As measured, unstrained Al4SiC4 (hexagonal wurtzite-type Al4SiC4, P63mc) has a band gap of 2.5 eV (phase modulated spectroscopic ellipsometry). With r2SCANh, we obtain for α-Al4SiC4 (-2% [0001] uniaxial strain) a computed E_gap of 2.04 eV.

Calculations on Cs2NiF6 (Fm-3m) with vdW-DF yield a directionally averaged hole effective mass (harmonic mean) of 4.445 m0.

With r2SCAN+D3(BJ), we obtain for La2SnBr2 (P-3m1) a mean atomic volume of 35.2 A^3/atom.

Calculations on Rb3MnH6 (Fm-3m) with PET-OMat-S (machine-learned potential) yield a mean atomic volume of 17.0 A^3/atom.

With TASK, we obtain for GaCuSi2O6 (R3) (under an applied pressure of 5 GPa) an average electron effective mass of 0.42 m0.

With DFT-PBEsol, we obtain for AgInZnSiTe4 (I-4) a mean atomic volume of 32.3 A^3/atom.

Experimentally, MgCu2SiS4 (orthorhombic, Pmn21) has a band gap of 3.2 eV. With PBEsol+U, we obtain for MgCu2SiS4 (I-42m) a computed E_gap of 2.03 eV.

Calculations on ZrCuAl (Imma) with MACE-MPA-0 (machine-learned potential) yield a bulk modulus B0 of 131 GPa.

With PET-OMat-S+D3(BJ) (machine-learned potential), we obtain for Xe (P63/mmc) (under an applied pressure of 1.5 GPa) (remark: without LO-TO splitting) a maximum zone-center phonon frequency (no LO-TO splitting) of 56 cm-1.

Calculations on high-temperature BaSiO3 (under biaxial strain of +2.4% in the (001) plane) with DFT-r2SCAN yield a median energy of optical excitations of 11.80 eV and a mean in-plane stress (negative in compression) of 3.038 GPa.

With DFT-HSE06, we obtain for Co5RuMoW (C2) a mean atomic volume of 11.5 A^3/atom.

With HSE06@PBE, we obtain for Pb3WO6 (Fm-3m) a computed lowest direct bandgap of 1.398 eV.